Simulation summary

Within HSE06, KLuTa2O7 (I-4m2, tetragonal) is found to have a volume of 14 Å³/atom. Ba10Tb6O15I8 (Pmmm, orthorhombic) was studied in r2SCAN+rVV10, where its volume equals 28 Å³/atom. Within PBE, HoAu3 (Pmma) is found to have a volume of 20 Å³/atom. As measured, HoAu3 (Pmmn) has a volume of 19.13 Å³/atom (diffraction). LiAg2O4 (P2/m, monoclinic) was studied in r2SCAN+rVV10, where its formation energy equals -0.4 eV/atom. BaMn2P2 (I4/mmm, tetragonal) (transition: Néel) was studied in PBE force theorem, where its Curie-Weiss temperature by the force theorem equals -3110 K. Cs2Ga2GeAs4 (Ibam, orthorhombic) was studied in r2SCAN, where its electronic permittivity by r2SCAN equals 7.71. MnCo2B (Pnma, orthorhombic) (transition: Curie) was studied in PBE disordered spins, mean field, where its mean-field Curie temperature from disordered spins equals 530 K. Within r2SCAN, W2InC (P63/mmc, hexagonal) is found to have a formation energy of 0.2 eV/atom. Ra2TiPoO6 (R3m) was studied in HSE06, where its calculated least direct gap equals 3.84 eV. Within r2SCAN, Ag3BO3-II is found to have a formation energy of -1.0 eV/atom. DyRuB4 (Cmmm, orthorhombic) was studied in PBE, where its bulk modulus equals 227 GPa. Li2CuO3 (P3112, trigonal) was studied in r2SCAN, where its largest atomic moment equals 0.46 μB, its magnetisation equals 0.24 T and its lead of parallel spins over the best other order equals 16 meV per magnetic atom. Sr2As2O3Se2 (C2/c, monoclinic) was studied in r2SCAN, where its volume equals 23 Å³/atom. Within r2SCAN, NaPdIn (Cmcm, orthorhombic) is found to have a magnetic moment of 0.0 μB/atom. Within r2SCAN, BaCuScS3 (Cmcm, orthorhombic) is found to have a magnetic moment of 0.0 μB/atom. Within r2SCAN, IrAu4Zn5 (P4/mmm, tetragonal) is found to have a magnetic moment of 0.0 μB/atom.